First-principles data

Calculations on CaZnGe (#194) with vdW-DF3-opt1 yield a calculated band gap of 0.00 eV. With HSE12s+SOC, we obtain for α-TeO2 (#92) (-1.2% axial strain in the [100] direction) a calculated band gap of 4.18 eV. In the lab, unstrained TeO2 (P41212) shows a band gap of 3.58 eV (powder, 295 K, diffuse reflectance). Calculations on CuHg2GaSe4 (#121) with MVS yield a calculated band gap of 0.67 eV. Calculations on La2In3Sn (#8) with HSE yield a calculated band gap of 0.00 eV. With r2SCAN+D3(BJ), we obtain for 2H-SnS2 (P-3m1) a calculated band gap of 1.76 eV. Experimentally, SnS2 (P-3m1) has a band gap of 2.3 eV (hexagonal). With GGA-PBEsol, we obtain for Sr3N2 (C2/m) a calculated band gap of 0.74 eV. Calculations on fluorite-type CoSi2 (under biaxial strain of +1% in the (111) plane) with LDA (VWN) yield a calculated band gap of 0.00 eV. With r²SCAN, we obtain for Ba2Ag2Bi2Se5S (#6) a calculated band gap of 1.08 eV. With HSEsol+SOC, we obtain for TaWMo2P4 (#38) a calculated band gap of 0.00 eV. Calculations on Ta4C3Si (Pmm2) (on the lattice of Mo4C3Si) with GGA-PBEsol yield a calculated band gap of 0.00 eV. With DFT-LDA, we obtain for TiAuAl (#216) (using the HfAuAl cell parameters) a calculated band gap of 0.67 eV. With HSE06+D3(BJ), we obtain for 2H-WS2 (P63/mmc) (at 4.5 GPa) a calculated band gap of 1.27 eV. As measured, WS2 (P63/mmc) at ambient pressure has a band gap of 1.35 eV (indirect). With N12-SX, we obtain for Zr4Hf4SiGe3 (#107) a calculated band gap of 0.00 eV. With PBE0-1/3, we obtain for Al4NPAs2 (#115) a calculated band gap of 2.57 eV. Calculations on Ta2V2Si4SbP3 (#107) with GGA-PBEsol yield a calculated band gap of 0.00 eV. Calculations on Mg2Y3Zn (P-3m1) with r2SCAN-L yield a calculated band gap of 0.00 eV. Calculations on Ti2PtPdGa2 (#187) (P = 12 GPa) with HSE yield a calculated band gap of 0.00 eV. With HSEsol, we obtain for Cd2AuAg (#225) a calculated band gap of 0.00 eV. Calculations on AlBP2 (P3m1) (+1% uniaxial strain along [11-20]) with HSE yield a calculated band gap of 1.15 eV. Calculations on Zr2Te3SeCl4 (#8) (+3% shear deformation between [100] and [010]) with r2SCAN0 yield a calculated band gap of 2.31 eV. With AM05, we obtain for rhombohedral Ca3SiO5 (R3m) (-3.6% biaxial strain in the (10-10) plane, other dimensions held) a calculated band gap of 3.47 eV. With HSE, we obtain for CsErTe2 (#166) (remark: not the ground state; doubtful) a calculated band gap of 1.98 eV. With SG4, we obtain for Ge3As4 (#220) a calculated band gap of 0.00 eV. With HSE, we obtain for NaLiSn2I6 (#146) a calculated band gap of 2.47 eV. Calculations on CdIn4P4S (#160) with HSE yield a calculated band gap of 1.29 eV. Calculations on ZrGe2O6 (#162) with GGA-PBEsol yield a calculated band gap of 3.50 eV. Calculations on SrTi2Pt2 (#139) (using the SrZr2Pt2 cell parameters) with HSE12s yield a calculated band gap of 0.00 eV. With GGA-PBEsol, we obtain for rocksalt TaC (uniaxial strain ∥ [111]: +3%, transverse dimensions constant) a calculated band gap of 0.00 eV. Calculations on VAu4 (I4/mmm) (+3% biaxial strain in the (001) plane, other dimensions held) with HSE03 yield a calculated band gap of 0.00 eV. Calculations on Bi2Se2IBr (#6) (+0.8% axial strain in the [001] direction) with DD-r2SCANH yield a calculated band gap of 2.17 eV. Calculations on CaClI (#12) (-1.5% axial strain in the [001] direction) with PBEsol+D3(BJ) yield a calculated band gap of 4.08 eV. With DD-r2SCANH+SOC, we obtain for LiSn2Br5 (P-1) (on the lattice of LiSn2Cl5) a calculated band gap of 2.73 eV.